r²SCAN predicts that Sc6GaSi2 (P-62m) has a volume of 21 Å³/atom.
r²SCAN predicts that Mn3WS6 (R3, no. 146) has a shear modulus of 31 GPa and a Young's modulus of 79 GPa.
r²SCAN predicts that a dilute Cu solute in NbFeSi2 (Pbam, no. 55) has a heat of solution of Cu of 0.14 eV, a heat of solution of Cu at saturation of 0.36 eV, a change of volume by one atom of Cu of 1.7 Å³ and an excess of the heat at saturation over that from the element of 0.21 eV.
r²SCAN gives a Zr10In3Sb3(10-12) slab (P-62m, no. 189) a surface energy of 1.5 J/m2.
r²SCAN gives a Mg8Hg3GeS12(11-1) slab (P1, no. 1) a surface energy of 0.5 J/m2.
HISS gives CaB2C2 (I4/mcm, no. 140) a calculated band gap by HISS of 1.30 eV and a calculated excess of the least direct gap over the band gap by HISS of 0.76 eV.
r²SCAN predicts that a neutral vacancy on the iridium sublattice in Nd5Ir3 (P4/ncc, no. 130) (iridium-rich environment) has a formation energy of 1.8 eV.
r²SCAN+rVV10 gives Tb2SbSe (Pmmn, no. 59) a density of 8.08 g/cm³, an energy above competing phases of 9 meV/atom and a states at Fermi level of 0.31 per eV per atom.
r²SCAN+rVV10 predicts that Sc3Te (Cmcm, no. 63) has a bulk modulus of 71 GPa.
r²SCAN+rVV10 gives NaPtCu (Imma) a formation energy of -0.2 eV/atom.
G0W0 with spin-orbit coupling gives BiGaO3 (Pcca) a calculated band gap of 3.3 eV.
r²SCAN predicts that Co3N (P6322, no. 182) has a largest atomic moment of 1.35 μB, a magnetisation of 0.00 T, a size of the spin polarisation at Fermi level of 0.00 % and a lead of parallel spins over the best other order of -21 meV per magnetic atom.
r²SCANh predicts that Y17InIr6O36 (P1, no. 1) has a volume of 14 Å³/atom.
r²SCAN gives WSi15C16 (I-43m) a largest atomic moment of 0.76 μB, a magnetisation of 0.00 T and a lead of parallel spins over the best other order of -4 meV per magnetic atom.
r²SCAN predicts that Al2SiSe (I-42d, no. 122) has a formation energy of -0.4 eV/atom.
r²SCAN+rVV10 predicts that Ge2Te2S (Cmc21, no. 36) has a magnetic moment of 0.0 μB/atom.
r²SCAN+rVV10 gives TaNb3In2C2 (P3m1, no. 156) a formation energy of -0.5 eV/atom.
r²SCAN predicts that a Sc2Ni3Ru(10-12) slab (P63/mmc, no. 194) has a surface energy of 2.0 J/m2.
the study of adsorption in HSE06+D4 (starting from r²SCAN's structures) gives an ordered Hf0.5Zr0.5(0001) slab (P-6m2, no. 187) (remark: on one of two sides that nearly tie) an adsorption energy of CO by HSE06+D4 of -3.724 eV.
r²SCAN predicts that an In2SnTe(102) slab (I-42d, no. 122) has a surface energy of 0.4 J/m2.
r²SCAN gives V3Mo3Ge2 (R32, no. 155) a magnetic moment of 0.0 μB/atom.
r²SCAN predicts that the (10-10) surface of RbAg3Cd2 (P6/mmm) (slab: large) has an adsorption energy of H2O by r2SCAN of -0.60 eV, an adsorption energy of NH3 by r2SCAN of -0.49 eV and an adsorption energy of H2O less that of NH3 by r2SCAN of -0.109 eV.
HSE gives Li2Mo3S4 (P1, no. 1) a calculated band gap of 2.1 eV.
r²SCAN predicts that NbW3Mo2 (Imma) has a volume of 16 Å³/atom.
r²SCAN+rVV10 predicts that thiospinel CuIr2S4 (Fd-3m) has a shear modulus of 51 GPa and a Young's modulus of 135 GPa.
PBEsol ΔSCF, scaled to measurement gives Cs4SrH6 (R-3c, no. 167) an estimated energy of Ce³⁺'s lowest 4f-5d absorption of 2.37 eV.
r²SCAN gives Cu24PdTi4Mo3Se32 (I-42m) (remark: the magnetic order is undecided) a largest atomic moment of 0.10 μB, a magnetisation of 0.00 T and a size of the spin polarisation at Fermi level of 44 %.
the study of a defect (r²SCAN, against HSE06's band edges) predicts that an interstitial fluorine atom in wurtzite-stannite Cu2CdSiS4 has a defect's formation energy in mid-gap, under the growth that favours it of 1.41 eV and an interstitial's formation energy in mid-gap, from its element of -2.45 eV.
r²SCAN gives a Zr3PbC(110) slab (Pm-3m, no. 221) a surface energy of 1.6 J/m2.
r²SCAN+rVV10 gives HfP (P-6m2, no. 187) a magnetic moment of 0.4 μB/atom.
HSE predicts that Sn15TaTe16 (R3m, no. 160) has a calculated band gap of 0.0 eV.
r²SCAN+rVV10 gives the (001) face of uzonite (As4S5) a surface energy of 0.2 J/m2.